First-principles data

BaSrGa6AlIn (space group Imm2) / r2SCAN meta-GGA / lattice constant a: 6.459 Å / lattice constant b: 6.464 Å / lattice constant c: 21.94 Å / density: 5.692 g/cm³ / mean distance to the nearest neighbour: 2.803 Å / shortest distance from In to its first shell of neighbours: 2.677 Å
MnO (manganese monoxide) (space group R-3m), -2.4% (0001) biaxial strain / DFT (PBEsol) / lattice constant a: 3.071 Å / lattice constant c: 7.491 Å / density: 5.775 g/cm³ / mean distance to the nearest neighbour: 2.169 Å / shortest distance from O to its first shell of neighbours: 2.169 Å / longest distance from O to its first shell of neighbours: 2.169 Å; vs measured: unstrained MnO (NaCl type, rhombohedrally distorted, R-3m): a = 4.45 Å; unstrained MnO (manganosite, Fm-3m): density 5.36 g/cm³ (specific gravity of mineral)
ZrTa3Pt2Ge4 (space group P1) / r2SCAN meta-GGA / lattice constant a: 3.709 Å / lattice constant b: 5.596 Å / lattice constant c: 8.829 Å / density: 12.96 g/cm³ / mean distance to the nearest neighbour: 2.551 Å
TiNb6In (space group Amm2), at 3 GPa / r2SCAN meta-GGA / lattice constant a: 3.353 Å / lattice constant b: 9.242 Å / lattice constant c: 9.260 Å / density: 8.335 g/cm³ / mean distance to the nearest neighbour: 2.803 Å / shortest distance from Ti to its first shell of neighbours: 2.750 Å
NbMo2S3Se3 (space group P3m1), ε_[1-100] = +0.5%, uniaxial / r2SCAN+D3(BJ) / lattice constant a: 3.300 Å / lattice constant c: 18.73 Å / density: 5.827 g/cm³ / mean distance to the nearest neighbour: 2.467 Å / shortest distance from S to its first shell of neighbours: 2.420 Å / longest distance from S to its first shell of neighbours: 2.447 Å
YCu2AlCd (space group I4mm), at p = 5 GPa / r2SCAN meta-GGA / lattice constant a: 4.283 Å / lattice constant c: 9.692 Å / density: 6.640 g/cm³ / mean distance to the nearest neighbour: 2.536 Å / mean distance from the Cd site to its 5 nearest neighbours: 2.532 Å
Tl2SnF2Cl4 (space group C2/m), +2% (001) biaxial strain / r2SCAN+rVV10 / lattice constant a: 9.192 Å / lattice constant b: 10.05 Å / lattice constant c: 6.614 Å / density: 5.312 g/cm³ / mean distance to the nearest neighbour: 2.392 Å / shortest distance from Tl to its first shell of neighbours: 2.899 Å
CsPbCO3F (space group P-6m2) / HSE06 hybrid DFT / lattice constant a: 5.444 Å / lattice constant c: 4.997 Å / density: 5.426 g/cm³ / mean distance to the nearest neighbour: 1.894 Å; vs measured: a = 5.389, c = 5.107 Å
Cd5HgSe3Te3 (space group P3m1) / DFT (PBEsol) / lattice constant a: 4.456 Å / lattice constant c: 21.87 Å / density: 6.103 g/cm³ / mean distance to the nearest neighbour: 2.696 Å
Mg2AgAlTe4 (space group I-42m) / HSE06 hybrid DFT / lattice constant a: 6.431 Å / lattice constant c: 12.47 Å / density: 4.467 g/cm³ / mean distance to the nearest neighbour: 2.693 Å / shortest distance from Te to its first shell of neighbours: 2.626 Å / longest distance from Te to its first shell of neighbours: 2.831 Å
Sr2GeF8 (space group C2/m) / r2SCAN meta-GGA / lattice constant a: 9.863 Å / lattice constant b: 7.471 Å / lattice constant c: 4.681 Å / density: 4.086 g/cm³ / mean distance to the nearest neighbour: 2.021 Å / β of the conventional cell: 109.6 °
WSn2S6 (space group C2/m), ε_[010] = +1%, uniaxial / r2SCAN+rVV10 / lattice constant a: 16.01 Å / lattice constant b: 3.562 Å / lattice constant c: 7.247 Å / density: 5.034 g/cm³ / mean distance to the nearest neighbour: 2.469 Å / shortest distance from W to its first shell of neighbours: 2.372 Å